crystal, space group, system, measured, theory, remark, result
tetragonal InScN2, P4/mmm, "(110) face, 6.8 Å film", -, PBEsol, -, workfunction 3.90 eV
orthorhombic Sn2SiGeO8, Immm, "tin-site bismuth, 12.5% Bi", -, PBEsol, -, "cell length a 6.046 angstrom; unit cell dimension b 6.413 angstrom; lattice parameter c 6.532 angstrom; ⟨dNN⟩ (dopant site, 6-fold coordination) 2.153 angstrom; ΔV_atom/V_atom 1.839 %"
trigonal NbW2VS8, P3m1, "neutral sulfur on the tungsten site (site 2 of 2), 36-atom cell, from the pure elements", -, MACE-MPA-0 (machine-learned potential), doubtful: it includes the strain energy of another functional's geometry, E_form 4.79 eV
tetragonal germanium(IV) oxide, -, "(110) face, 9.4 Å film", "bulk GeO2 (rutile, P42/mnm): band gap = 4.68 eV (10 K, optical absorption)", HSE06@PBE, -, calculated band gap 3.05 eV